BaAg2ZrTe4 (space group Cmm2), +0.5% uniaxial strain along [010] by GGA-PBE => hole conductivity effective mass (directional harmonic mean) 0.576 m_0, strain energy 0.118 meV atom⁻¹, uniaxial stress (tension positive) 0.273 GPa
cubic LuVO3 (space group No. 221), at the lattice parameters of LaVO3 by GGA-PBEsol (remark: doubtful) => magnetic moment per atom 0.15 μ_B/atom
tetragonal MoTi3Nb2N6 (space group No. 123), at the lattice parameters of HfTi3Nb2N6 by GGA-PBEsol => DOS near EF (about ±0.4 eV) 0.523 states/eV per atom
tetragonal CoNiSi4 (space group No. 123), uniaxial strain ε = +1.5% along [100] by GGA-PBEsol => DOS near EF (about ±0.2 eV) 0.193 states/eV per atom
orthorhombic TlGaSTe (space group No. 69) by optB88-vdW => enthalpy of formation -0.17 eV/atom
SrRuO3 (space group I4/mcm), -1% biaxial strain in the (001) plane by r2SCAN meta-GGA => a-axis lattice constant 5.469 angstrom, cell parameter along the c axis 8.052 angstrom, mass density 6.527 g/cm³, average nearest-neighbor distance ⟨dNN⟩ 2.094 angstrom, minimum first-shell distance around Sr 2.549 angstrom, longest Sr bond length in the first coordination shell 3.059 angstrom [experiment: unstrained SrRuO3 (orthorhombic, Pnma): density 6.484 g/cm³]
T′-La2PdO4, P = 4 GPa by r2SCAN meta-GGA => relative volume variation -2.773 %
matlockite (PbFCl), P = 4 GPa by AM05 => conduction-band effective mass 0.40 m_0
SiSn (space group Fm-3m) by PET-OMAD-S (machine-learned potential) => volume 21.7 A^3/atom
monoclinic Ta2NbVO10 (space group No. 6), uniaxial strain ε = -1.5% along [001] by GGA-PBE => a-axis lattice constant 3.974 angstrom, b 3.831 angstrom, cell parameter along the c axis 12.60 angstrom, mass density 5.764 g/cm³, average nearest-neighbor distance ⟨dNN⟩ 1.840 angstrom, minimum first-shell distance around Ta 1.844 angstrom
WSiGe (space group P3212), -0.75% uniaxial strain along [0001] by GGA-PBEsol => lowest optical phonon frequency at Γ (imaginary shown as negative) 129.2 cm-1
orthorhombic CoPt2Al2 (space group No. 44) by EAM (force field) => modulus of rigidity (Hill average) 54.86 GPa, Young's modulus E in the Hill approximation 148.9 GPa
trigonal Ni2Ag3 (space group No. 164) by GGA-PBE (remark: doubtful) => DOS near EF (about ±0.2 eV) 0.945 states/eV per atom, spin polarization near the Fermi level -32.18 %
zinc-blende AlAs (space group F-43m), at 3 GPa by DFT-LDA (remark: without LO-TO splitting) => maximum zone-center phonon frequency (no LO-TO splitting) 376 cm-1 [experiment: AlAs (zinc blende, F-43m) at ambient pressure: highest zone-centre phonon 363 cm⁻¹ (Raman)]
WReS4 (space group P-6m2) by rVV10 => DOS near EF (about ±0.2 eV) 0.612 states/eV per atom
tetragonal Ba2SnTiO6 (space group No. 123), P = 8 GPa by rigid-ion Morse (force field) => volume 12.8 A^3/atom
CsLiTa2O6 (space group Fm-3m) by GGA-PBE => volume 13.4 A^3/atom
gallium(II) sulfide (GaS), isolated sheet by WC => calculated electronic band gap 2.48 eV
TaNbCN (space group Pmm2) by PET-OMat-S (machine-learned potential) => modulus of rigidity (Hill average) 184.9 GPa, Young's modulus E in the Hill approximation 460.2 GPa, polycrystalline Poisson's ratio ν (Hill average) 0.245, longitudinal wave speed cL in a polycrystal 7.056 km/s, polycrystalline transverse sound velocity 4.102 km/s, θD from the mean sound velocity 603.3 K
monoclinic AlIn3PAs3 (space group No. 6) by GGA-PBE => minimum first-shell distance around P 2.396 angstrom, longest P bond length in the first coordination shell 2.601 angstrom
Bi2InGaO6 (space group P-6m2), at 4.5 GPa by PBE0@PBE => calculated electronic band gap 3.00 eV
monoclinic CdZn3O4 (space group No. 6), (001) in-plane biaxial strain of +3% by r2SCAN meta-GGA => calculated electronic band gap 0.62 eV [experiment: CdZn3O4 (alloy, P63mc): band gap 2.46 eV (film, near-band-edge luminescence)]
tetragonal YLuB4C4 (space group No. 83) by r2SCAN meta-GGA => volume 10.0 A^3/atom
rhombohedral lanthanum ferrite, -4.5% (0001) biaxial strain, out-of-plane dimension fixed by GGA-PBE => average nearest-neighbor distance ⟨dNN⟩ 2.025 angstrom, minimum first-shell distance around La 2.359 angstrom, longest La bond length in the first coordination shell 2.359 angstrom
monoclinic Mo3GeSi5 (space group No. 8) by GGA-PBE => mass density 6.674 g/cm³, average nearest-neighbor distance ⟨dNN⟩ 2.608 angstrom, a-axis lattice constant 8.567 angstrom, b 3.235 angstrom, cell parameter along the c axis 9.714 angstrom, lattice parameter β (conventional cell) 112.2 deg
VWMoSi6 (space group Fmm2) by GGA-PBE => longest Mo bond length in the first coordination shell 2.634 angstrom
orthorhombic GeSi9 (space group No. 44) by GFN1-xTB (tight binding) => volume 22.2 A^3/atom
hexagonal CrWN2 (space group No. 187), (0001) in-plane biaxial strain of -1.5% by revPBE => DOS near EF (about ±0.2 eV) 0.731 states/eV per atom, Fermi-surface average of vF 3.327 10⁵ m/s, spin polarization near the Fermi level 28.48 %, highest spin moment of any atom 0.744 μ_B
orthorhombic ScVH2 (space group No. 47) by GGA-PBE => calculated electronic band gap 0.00 eV
rhombohedral Ni4GeSi (space group No. 166) by optB86b-vdW => DOS near EF (about ±0.2 eV) 0.396 states/eV per atom
Fe3Se4 (space group C2/m), +1.6% biaxial strain in the (010) plane by GGA-PBE => DOS near EF (about ±0.2 eV) 0.836 states/eV per atom, spin polarization near the Fermi level -38.43 %, highest spin moment of any atom 1.660 μ_B [experiment: unstrained Fe3Se4 (monoclinic, pseudo NiAs type, C2/m): ordered moment 2.89 μB (powder, for Fe, 4.2 K, Fe(1) site, 2(c), neutron diffraction)]
monoclinic MgCdZn4O6 (space group No. 8), +1.8% [001]/[010] shear strain by r2SCAN meta-GGA => strain energy 0.444 meV atom⁻¹, shear stress σs 0.638 GPa